DFT results

K2AlF6, (10-10) film, about 10 Å thick (on the ordered crystal's own axes), with Cs for the outermost K by DFT-PBEsol -> work function 6.52 eV
K2RbP [#225], (110) surface plane, thickness t = 14.0 Å by MS1 -> valence band maximum below the vacuum level 2.43 eV
Au2Ag3 [Immm], (001) surface, 21.5 Å film by EAM (force field) -> E_surf 0.99 J/m2
SnO2 [#194] by DFT-PBEsol -> volume 28.8 A^3/atom; vs experiment: SnO2 (P42/mnm): volume 11.92 Å³/atom (diffraction)